First-principles data

compound; space group; system; measured; functional; volume [Å³ per atom]
AlPd2Hf; I4/mmm; -; -; PET-OMAD-S (machine-learned potential); 16
YIn2Al; P4/mmm; -; -; PET-OMAD-S (machine-learned potential); 22
Hg2Mg4Te3S3; P1; -; -; PBEsol+D3; 27
ZnAgPd2; Fm-3m; at p = 16 GPa; -; DFT-LDA; 13
Zr2MgN; R-3m; -; -; PET-OMat-S (machine-learned potential); 18
PbTa2O6; C2/m; -; -; PBEsol+U; 15
Hg2CuBSe4; I-4; -; -; r2SCAN meta-GGA; 22
SbSeBr; P21/m; -; -; rVV10; 31
Y6Ge3Se2S; C2/m; (001) biaxial strain, ε = +1.5%; -; SevenNet-l3i5 (machine-learned potential); 25
HfO2; P42/nmc; -; HfO2 (P21/c): volume 11.53 Å³/atom (diffraction); r²SCAN+rVV10; 11
Al3Ga2P2Sb3; R3m; at p = 1.5 GPa; -; HSE12s; 25
ScY5N6; C2/m; -; -; PET-MAD-S 1.6 (machine-learned potential); 14
Zr2VW; R-3m; -; -; DFT (PBEsol); 18
InAuSc2; P4/mmm; at p = 2 GPa; -; PET-OMat-S (machine-learned potential); 21
Ti6Cd2Cu; Fmmm; +2.25% uniaxial strain along [010]; -; PET-MAD-S 1.6 (machine-learned potential); 17
CdCu2SiSeTe3; Cm; -; -; HSE06 hybrid DFT; 27